{"formula": "monoclinic Mg₄Te₃S", "sg": "Cm, #8", "xc": "HSE06@PBE", "calculated minimum vertical band gap [eV]": 2.640}
{"formula": "PbSiCS", "sg": "R3m", "case": "at 2 GPa", "xc": "DFT (r2SCAN)", "volume [Å3/atom]": 21.2}
{"formula": "brucite MgH2O2", "sg": "P-3m1", "case": "+4.5% shear strain between [0001] and [1-100]", "xc": "HSE06@PBE", "calculated energy band gap [eV]": 6.34}
{"formula": "monoclinic TaPtSe₄", "sg": "C2/m, #12", "case": "P = 4 GPa", "xc": "PBE+D3(BJ)", "unit cell dimension a [angstrom]": 12.60, "cell parameter along the b axis [angstrom]": 3.563, "unit-cell edge length c [angstrom]": 6.122, "D_calc [g/cm3]": 9.548, "avg. NN distance rNN [angstrom]": 2.543}
{"formula": "hexagonal MoSSe", "sg": "P6₃mc, #186", "case": "uniaxially strained by +1.6% along [11̄00]", "xc": "PBE+D3(BJ)", "volume [Å3/atom]": 18.6}
{"formula": "rhombohedral GeSi₁₁", "sg": "R3, #146", "xc": "DFT (PBEsol)", "remark": "doubtful: the gap is so narrow that the bands may be inverted", "hole effective mass mh* harmonically averaged over directions [m_e]": 0.251}
{"formula": "ScGa2Al3N6", "sg": "Cm", "xc": "MACE-MPA-0 (machine-learned potential)", "compression modulus [GPa]": 163}
{"formula": "siderite (iron carbonate)", "case": "cell parameters taken from MnCO₃", "xc": "DFT (PBE)", "magnetic moment per atom [μ_B/atom]": 0.00}
{"formula": "monoclinic GeSi₂N₄", "sg": "Pm, #6", "xc": "HSE06@PBE", "calculated energy band gap [eV]": 5.00}
{"formula": "monoclinic Ga₃Al₃As₂Sb₄", "sg": "Cm, #8", "case": "(100) biaxial strain, ε = -2.4%", "xc": "DFT (PBEsol)", "E(ε) − E(0) [meV per atom]": 12.50, "mean in-plane stress (negative in compression) [GPa]": -3.100}
{"formula": "cubic perovskite barium zirconate", "case": "P = 3 GPa", "xc": "DFT (PBE)", "calculated minimum vertical band gap [eV]": 3.431, "experiment": "BaZrO3 (cubic perovskite, Pm-3m) at ambient pressure: smallest direct gap = 4.89 eV (UV-visible transmittance)"}
{"formula": "orthorhombic chromium tantalate", "sg": "Cmcm, #63", "xc": "DFT (PBE)", "formation energy [eV/atom]": -2.34}
{"formula": "Mg2CdZn2O5", "sg": "R3m", "case": "+2% uniaxial strain along [11-20], other dimensions held", "xc": "DFT (LDA)", "calculated minimum vertical band gap [eV]": 0.634}
{"formula": "α-magnesium chloride", "sg": "R3̄m, #166", "xc": "PBE+D3(BJ)", "calculated minimum vertical band gap [eV]": 5.583, "experiment": "band gap = 7.5 eV (estimated from Cl K X-ray emission and absorption spectra)"}
{"formula": "monoclinic WNbSi₄", "sg": "C2/m, #12", "xc": "PET-MAD-S 1.6 (machine-learned potential)", "lowest optical-branch frequency at the BZ center (negative for an imaginary mode) [cm^-1]": 179.6}
{"formula": "tetragonal PbSnO₂", "sg": "P4/nmm, #129", "case": "(001) biaxial strain, ε = +0.8%", "xc": "PET-OMAD-S+D3(BJ) (machine-learned potential)", "remark": "without LO-TO splitting", "highest phonon wavenumber at q = 0 (without LO–TO splitting) [cm^-1]": 488}
{"formula": "monoclinic NiPd₃Ge₄", "sg": "Pm, #6", "xc": "DFT (r2SCAN)", "DOS within ~0.2 eV of EF [states/eV per atom]": 0.262}
{"formula": "cubic zirconium nitride", "case": "(001) biaxial strain, ε = +1.6%", "xc": "WC", "lowest optical-branch frequency at the BZ center (negative for an imaginary mode) [cm^-1]": 449.4}
{"formula": "hexagonal titanium monosulfide", "sg": "P6₃/mmc, #194", "case": "uniaxially strained by +1.6% along [0001]", "xc": "DFT (PBEsol)", "unit cell dimension a [angstrom]": 3.192, "unit-cell edge length c [angstrom]": 6.518, "D_calc [g/cm3]": 4.616, "avg. NN distance rNN [angstrom]": 2.460, "shortest S–neighbor distance in the first coordination shell [angstrom]": 2.460, "maximum distance from S to its first-shell neighbors [angstrom]": 2.460, "experiment": "unstrained TiS (P63/mmc): a = 3.299, c = 6.38 Å (diffraction); unstrained TiS (hexagonal, P63/mmc): density = 4.46 g/cm³ (theoretical density)"}
{"formula": "Ta6CN2", "sg": "P312", "case": "-1.6% biaxial strain in the (10-10) plane", "xc": "PET-OMAD-S (machine-learned potential)", "volume [Å3/atom]": 13.0}
{"formula": "trigonal GeSiC₂", "sg": "P3m1, #156", "xc": "GLLB-SC", "calculated energy band gap [eV]": 2.88}
{"formula": "GaAlNSb", "sg": "P3m1", "xc": "DFT (PBE)", "D_calc [g/cm3]": 5.232, "avg. NN distance rNN [angstrom]": 2.237, "unit cell dimension a [angstrom]": 3.156, "unit-cell edge length c [angstrom]": 25.65, "average of the 4 shortest interatomic distances from the Sb site [angstrom]": 3.072}
{"formula": "zinc telluride", "case": "(001) biaxial strain, ε = +1.6%", "xc": "bond-order (force field)", "remark": "without LO-TO splitting", "highest phonon wavenumber at q = 0 (without LO–TO splitting) [cm^-1]": 239, "experiment": "unstrained ZnTe (zinc blende, F-43m): highest zone-centre phonon = 177 cm⁻¹ (single crystal, 300 K, off-resonance Raman)"}
{"formula": "rhombohedral scandium aluminate", "sg": "R32, #155", "xc": "hybrid DFT (HSE06)", "calculated energy band gap [eV]": 6.41}
{"formula": "rhombohedral Mg₆ZnSe₇", "sg": "R3̄m, #166", "xc": "DFT (PBE)", "electron effective mass m* [m_e]": 0.32}
{"formula": "MgCd2GeO4", "sg": "Amm2", "xc": "DFT (PBE)", "remark": "doubtful", "unit-cell edge length c [angstrom]": 9.326}
{"formula": "zinc-blende cadmium oxide", "xc": "DFT (PBEsol)", "remark": "without LO-TO splitting", "highest phonon wavenumber at q = 0 (without LO–TO splitting) [cm^-1]": 336, "experiment": "CdO (rocksalt, Fm-3m): highest zone-centre phonon = 262 cm⁻¹ (infrared measurements)"}
{"formula": "PtNi3", "sg": "Pmmm", "xc": "WC", "DOS within ~0.2 eV of EF [states/eV per atom]": 1.564, "degree of spin polarisation around EF [%]": -72.19, "max. atomic spin moment ms [μB]": 0.702}
{"formula": "tetragonal InNi₃", "sg": "I4/mmm, #139", "xc": "DFT (PBEsol)", "average electron speed at the Fermi level [10⁵ m/s]": 2.395, "direction-averaged Drude plasma frequency [eV]": 4.333, "Drude plasma frequency for light polarized in the basal plane [eV]": 3.925, "Drude plasma energy ħω_p along the c axis [eV]": 5.052, "orientation-averaged ρλ product [10⁻¹⁶ Ω m²]": 9.183, "ab-plane ρ × λ [10⁻¹⁶ Ω m²]": 11.12}
{"formula": "Ta3VO10", "sg": "Pm", "xc": "DFT (r2SCAN)", "calculated minimum vertical band gap [eV]": 1.954}
{"formula": "CuAl4", "sg": "Ccce", "xc": "DFT (LDA)", "remark": "without LO-TO splitting", "highest phonon wavenumber at q = 0 (without LO–TO splitting) [cm^-1]": 344}
{"formula": "monoclinic Sc₂Au₂O₃Se₃", "sg": "C2, #5", "case": "uniaxially strained by -1% along [100]", "xc": "DFT (PBEsol)", "unit cell dimension a [angstrom]": 11.96, "cell parameter along the b axis [angstrom]": 3.970, "unit-cell edge length c [angstrom]": 8.954, "D_calc [g/cm3]": 7.252, "avg. NN distance rNN [angstrom]": 2.128, "shortest Sc–neighbor distance in the first coordination shell [angstrom]": 1.942}